{"formula": "ordered Sn0.25Ge0.75O", "sg": "P1", "case": "+0.75% biaxial strain in the (001) plane", "xc": "r2SCAN+rVV10", "remark": "without LO-TO splitting", "highest optical phonon frequency at Γ [cm-1]": 593}
{"formula": "intermetallic MgInZn2", "sg": "Cmmm", "xc": "HSE06 hybrid DFT", "computed band gap [eV]": 0.00}
{"formula": "intermetallic Pd3Al", "sg": "Pm-3m", "case": "on the lattice of Pd3In", "xc": "r2SCAN meta-GGA", "computed band gap [eV]": 0.00}
{"formula": "intermetallic CaLaPdZn2", "sg": "Imm2", "case": "+2.4% biaxial strain in the (100) plane", "xc": "HSEsol", "computed band gap [eV]": 0.00}
{"formula": "CuF3", "sg": "C2/m", "case": "-2.4% biaxial strain in the (001) plane", "xc": "PBEsol+D3(BJ)", "magnetization M [μB per atom]": 0.50}
{"formula": "intermetallic Hf2Mn3Fe", "sg": "R-3m", "xc": "DFT (PBEsol)", "bulk modulus B [GPa]": 208}
{"formula": "cadmium mercury bismuth arsenide (CdHgBi2As2)", "sg": "Pm", "xc": "DFT (PBEsol)", "θ_D from the mean sound velocity [K]": 152.0}
{"formula": "gold copper gallium arsenide (Au4CuGaAs)", "sg": "P4/mmm", "xc": "DFT (PBEsol)", "frequency of the lowest Γ-point optical mode (negative values denote imaginary frequencies) [cm-1]": 42.23}
{"formula": "intermetallic RbKAuBi", "sg": "P2_1/m", "xc": "HSE06 hybrid DFT", "CBM effective mass [m_0]": 0.26}
{"formula": "intermetallic SrMg2ZnGa", "sg": "I4mm", "xc": "DFT-LDA", "DOS within ~0.2 eV of E_F [states/eV per atom]": 0.663}
{"formula": "Cs3RbPd2Te2Se2", "sg": "P1", "xc": "DFT (PBEsol)", "cell volume per atom [A^3/atom]": 33.5}
{"formula": "scandium gold germanide (ScAuGe)", "sg": "P6_3mc", "case": "-1% uniaxial strain along [11-20]", "xc": "MS-PBEl", "cell volume per atom [A^3/atom]": 18.6, "experiment": "unstrained ScAuGe (P63mc): volume 18.34 Å³/atom (diffraction)"}
{"formula": "Mg3O2Se", "sg": "Cc", "xc": "HSE06 hybrid DFT", "computed band gap [eV]": 2.88}
{"formula": "ordered InAs0.8Sb0.2", "sg": "I-4m2", "xc": "HSE06 hybrid DFT", "computed direct band gap [eV]": 0.213}
{"formula": "In3AlSb2As2", "sg": "C2", "case": "at 1.5 GPa", "xc": "DD-r2SCANH+SOC", "computed direct band gap [eV]": 0.881}
{"formula": "intermetallic MgScPt", "sg": "Cmcm", "case": "-4.5% biaxial strain in the (001) plane", "xc": "BEEF-vdW", "computed band gap [eV]": 0.00}
{"formula": "MoPt", "sg": "Pmma", "xc": "DFT (PBEsol)", "remark": "without LO-TO splitting", "highest optical phonon frequency at Γ [cm-1]": 227}
{"formula": "pyrite-type GeN2", "xc": "r2SCAN meta-GGA", "computed band gap [eV]": 2.93}
{"formula": "lithium beryllium arsenide (LiBeAs)", "sg": "P6_3mc", "xc": "DFT (PBEsol)", "CBM effective mass [m_0]": 0.41}
{"formula": "lithium copper gallium selenide (LiCuGa2Se4)", "sg": "I-42m", "case": "-0.5% uniaxial strain along [100]", "xc": "DSH", "computed band gap [eV]": 2.16}
{"formula": "Li2TlPO4", "sg": "I-42m", "case": "-0.5% uniaxial strain along [100]", "xc": "DFT (PBEsol)", "cell volume per atom [A^3/atom]": 12.3}
{"formula": "B2 ScZn", "xc": "LDA+U", "DOS within ~0.4 eV of E_F [states/eV per atom]": 0.888}
{"formula": "Ba3Ca3Bi2SbH3", "sg": "R32", "case": "at 2 GPa", "xc": "MACE-MPA-0 (machine-learned potential)", "cell volume per atom [A^3/atom]": 28.0}
{"formula": "chromium aluminum scandium nitride (CrAl2ScN)", "sg": "P4/mmm", "case": "on the lattice of CrFe2ScN", "xc": "DFT (PBEsol)", "magnetization M [μB per atom]": 0.00}